Compound	Space group	System	measured	Theory	Remark	Result
Cd4SSe2Te	Cm	-	-	PET-MAD-S 1.6 (machine-learned potential)	-	shear modulus (Hill average) 14.48 GPa; Young's modulus (Hill average) 39.40 GPa; Poisson's ratio (Hill average) 0.360; longitudinal speed of sound in a polycrystal 3.499 km/s; transverse speed of sound in a polycrystal 1.635 km/s; elastic Debye temperature 177.6 K
Sn2NiPtTi2	R3m	-	-	PBEsol	-	formation energy -0.71 eV/atom
ordered AlP0.5As0.5	P3m1	+2.4% shear strain between [0001] and [1-100]	-	PBEsol	-	hole mass (harmonic mean over directions) 0.347 m_e; energy relative to the unstrained cell 1.294 meV/atom; shear stress 0.798 GPa
ScGe2SbTe5	P3m1	-	-	r2SCANh	-	calculated smallest direct gap 0.740 eV
ZnWO4	P2/c	+2% uniaxial strain along [010]	-	PBE	doubtful	hole mass (harmonic mean over directions) 1.136 m_e
Mo3VSTe7	P3m1	-	-	rev-vdW-DF2	-	calculated band gap 0.00 eV
Cs3FeF6	Fm-3m	-	-	PBE	-	largest spin moment on one atom 3.929 μB
ordered Ge0.75Si0.25	P3m1	-	-	PBE	-	volume 23.1 Å³/atom
ordered Cd0.5Zn0.5O	Cm	Cm order with 50% unlike pairs	-	PBEsol	-	energy relative to the Cm order with 58% unlike pairs 21.66 meV/atom
ordered W0.5Mo0.5	Cmmm	-	-	EAM (force field)	-	energy relative to the Ama2 structure -76.24 meV/atom
ordered GeSe0.5Te0.5	R-3m	-	GeSe0.5Te0.5 (alloy, R3m): bulk modulus 43 GPa (synchrotron powder XRD in a diamond anvil cell)	PBE	-	bulk modulus 54 GPa
AlGa2N3	P3m1	-	-	PET-MAD-S 1.6 (machine-learned potential)	-	volume 11.1 Å³/atom